rock-salt NaBr (space group Fm-3m) (-3.6% biaxial strain in the (001) plane, other dimensions held) was studied in PBE+D3(BJ), where its calculated direct band gap equals 4.435 eV. In experiments on unstrained NaBr (Fm-3m), the band gap is 7.1 eV.